[r2SCAN] FrTlCl3, (110) film, about 8 Å thick, with F for the outermost Cl: IP = 6.30 eV
[PBEsol] ScCuOS(1 0 1) slab in P4/nmm, t_film = 16.5 Å: IP = 4.44 eV
[HSEsol] ordered PbS₀.₂Se₀.₄Te₀.₄(0 1 0) slab in C2/m, t_film = 4.4 Å: IP = 5.07 eV
[optB86b-vdW] RbTlI₂(101̄0) slab in R3̄m, t_film = 8.7 Å: IP = 5.23 eV
[LDA] AsSe2 in C2, sheet, 2 layers (remark: doubtful): IP = 5.36 eV
[PBEsol] cobalt trichloride (CoCl₃), neutral vacancy on the cobalt sublattice in a sheet, 32-atom simulation cell (remark: doubtful): IP = 6.65 eV
[PBEsol] KGaPo₂(1 0 1) slab in I4/mcm, t_film = 5.5 Å: IP = 4.24 eV
[r2SCAN] Ga₂Al₂N₃P(112̄0) slab in R3m, t_film = 4.9 Å: IP = 5.05 eV
[LDA] Li₂PdBr₆ in P3̄1m, freestanding sheet, 3L: IP = 7.05 eV
[WC] alpha-lithium magnesium nitride(1 1 0) slab in F4̄3m, t_film = 8.8 Å: IP = 3.77 eV
[HLE16] SrCa4O5 in C2/m, (010) surface, 3.4 Å film: IP = 4.58 eV
[PBEsol] Mg₂ZnO₃(1 0 0) slab in Cmc2₁, t_film = 9.8 Å: IP = 5.45 eV
[HSE06] Bi2Ge2O7 in C2/m, (110) surface, 5.7 Å film: IP = 7.29 eV
[N12] elpasolite K₂NaCrF₆(1 1 0) slab, t_film = 11.7 Å: IP = 4.75 eV
[r2SCAN] SrTiNiAs2 in I-4m2, (100) surface, 3.9 Å film: IP = 3.89 eV
[PBEsol] RbBrF2 in R-3m, (11-20) surface, 6.8 Å film: IP = 5.78 eV
[sX-LDA] ScBr3, Se substituting for Br in a sheet, 16.7% Se: IP = 7.42 eV
[r2SCAN+D3(BJ)-ATM] ZrI2, S substituting for I (site 1 of 2) in a sheet, 1 in 24 (remark: doubtful): IP = 4.19 eV
[HISS] CsInBr₃(101̄0) slab in R3̄, t_film = 7.0 Å: IP = 5.57 eV
[HSE06+D3] zirconium(IV) sulfide (ZrS₂) in R3̄m, freestanding sheet, 1-layer: IP = 7.08 eV; vs experiment: ZrS2 (P-3m1): ionisation energy = 6.9 eV (single crystal, (001) face, photoemission threshold)
[LDA] ordered Hf₀.₈Zr₀.₂S₀.₈Se₁.₂ in Cm, freestanding sheet, 2L: IP = 5.94 eV
[HSE06] La2CoPtO6 in P21/c, (010) surface, 11.6 Å film: IP = 5.82 eV
[HSE06] InGa₄NAs₄(0 1 0) slab in Cm, t_film = 5.9 Å: IP = 5.58 eV
[GAM] PbSnSSe(0 1 0) slab in Cm, t_film = 10.6 Å: IP = 4.76 eV